DFT results

| formula | space group | system | theory | remark | calculated E_gap [eV] | experimental value |
|---|---|---|---|---|---|---|
| BaPd2Bi2 | P4/mmm | - | AM05 | - | 0.0 | - |
| WPtSi | Cmcm | - | DFT (LDA) | - | 0.0 | - |
| ScNbO₄ | No. 65 | strained +3.6% in shear between [100] and [001] | HSEsol | - | 3.5 | ScNbO4 (P2/c): optical gap = 4.8 eV (from a fit with excitons, not a Tauc plot, at room temperature, by diffuse reflectance, on a powder) |
| Li₁₂Bi₄SO₁₁ | No. 38 | at the lattice parameters of Li₁₂Au₄SO₁₁ | DFT-r2SCAN | - | 0.0 | - |
| HgTe | No. 154 | +0.5% (0001) biaxial strain | DFT (LDA) | doubtful: it relaxed to a cell whose proportions differ from the given one's by over 8% | 0.0 | unstrained HgTe (zincblende, F-43m): band gap = 0.0 eV (298 K, zero-gap, direct) |
| VNBr | - | two-dimensional structure | RPBE | - | 0.0 | - |
| PbSiH₈ | No. 38 | - | DFT-PBEsol | - | 0.0 | - |
| ZrTaSi₂ | No. 25 | - | DFT (LDA) | - | 0.0 | - |